First-principles data

compound; space group; observed; method; remark; result
Y2C electride; -; -; PET-OMATPES (a learned potential that was trained on r2SCAN), at its own relaxed structure and not DFT's; -; energy of formation -0.43 eV per atom
GdIn3; Pm-3m; -; B3LYP; in its own antiferromagnetic order; net moment 0.00 μB per atom
V2AlC MAX phase; P63/mmc; -; revTPSS; without LO-TO splitting; top optical phonon 720 cm⁻¹
β-Ag2MoO4; -; formation enthalpy -839.3 kJ/mol, or -1.243 eV/atom; r2SCAN; -; energy of formation -1.31 eV per atom
hexagonal P4O10; -; formation enthalpy -2984 kJ/mol (hexagonal, 298 K); optB88-vdW; -; energy of formation -2.00 eV per atom
gamma-Sn3N4; -; bulk modulus 158 GPa (powder, high-pressure X-ray diffraction in argon); BEEF-vdW; -; bulk modulus 152 GPa
α-CdSO4; Pmn21; -; MS2; -; calculated band gap 3.68 eV
L12 ScPt3; -; volume 15.45 Å³/atom (diffraction); PET-OMATPES (a learned potential that was trained on r2SCAN), at its own relaxed structure and not DFT's; -; volume 15.8 Å³ per atom
orthorhombic SiP; Cmc21; formation enthalpy -61.9 kJ/mol, or -0.321 eV/atom (298 K); HSE06; -; energy of formation -0.19 eV per atom
CuInTe2; I-42d; longitudinal speed of sound 3.516 km/s (polycrystal, 295 K, ultrasonic pulse-echo), transverse speed of sound 1.85 km/s (at room temperature, by ultrasonic pulse-echo, on a polycrystal), Debye temperature 195 K (calorimetric, specific heat); r2SCAN+rVV10; -; "longitudinal speed of sound 3.66 km/s; transverse speed of sound 1.89 km/s; Debye temperature 201 K"
orthorhombic GeS; -; a = 10.47, b = 3.64, c = 4.3 Å (295 K, on the paper's own axes); PBEsol; -; "lattice constant a 10.292 Å; lattice constant b 3.662 Å; lattice constant c 4.154 Å"
1T-VSe2; -; -; BLYP; it relaxed far from the starting structure; net moment 0.35 μB per atom
SbSBr; Pnma; optical gap 2.2 eV (approximate, light absorption); r2SCAN+rVV10, corrected for spin-orbit coupling; -; calculated least direct gap 2.01 eV
LaSbS2Br2; P21/c; volume 28.48 Å³/atom (diffraction); LDA; -; volume 26.1 Å³ per atom
ilmenite FeTiO3; R-3; bulk modulus 177 GPa (ilmenite, isothermal, K' fixed at 4, high-pressure X-ray diffraction); r2SCAN; -; bulk modulus 203 GPa
Na2CdSnS4; C2; -; PBE; -; volume 27.7 Å³ per atom
phenacite-type Li2WO4; -; volume 13.61 Å³/atom (diffraction); BEEF-vdW; -; volume 14.3 Å³ per atom
B2 YMg; -; shear modulus 26.8 GPa (Voigt average from measured stiffnesses), C11 53.3 GPa, C12 36.4 GPa; r2SCAN+D4; -; "isotropic shear modulus 25.8 GPa; isotropic Young's modulus 64.9 GPa; isotropic Poisson's ratio 0.258; elastic constant C11 59.8 GPa; elastic constant C12 37.2 GPa; elastic constant C13 37.2 GPa"
antifluorite Be2B; Fm-3m; formation enthalpy -16.7 kcal/mol (298 K); r2SCAN+D3; -; energy of formation 0.06 eV per atom
CuSO4·5H2O; P-1; a = 5.968, b = 6.096, c = 10.637 Å (single crystal, 100 K, single-crystal X-ray diffraction, on the paper's own axes); optB88-vdW; -; "lattice constant a 5.999 Å; lattice constant b 6.031 Å; lattice constant c 10.700 Å; cell angle α 77.64 degrees; cell angle β 82.38 degrees; cell angle γ 73.03 degrees"
H4B2O4; P21/c; H4B2O4 (phase not stated): formation enthalpy -335.6 kcal/mol (single crystal, 298 K, reaction calorimetry); MACE-MPA-0 (a learned potential that was trained on PBE), at its own relaxed structure and not DFT's; -; energy of formation -1.30 eV per atom
Cs2Sb; Pnma; -; vdW-DF2; -; energy of formation -0.52 eV per atom
CeS; Fm-3m; -; PBE; -; net moment 0.00 μB per atom
Bi12GeO20; I23; -; B3LYP; -; energy of formation -1.25 eV per atom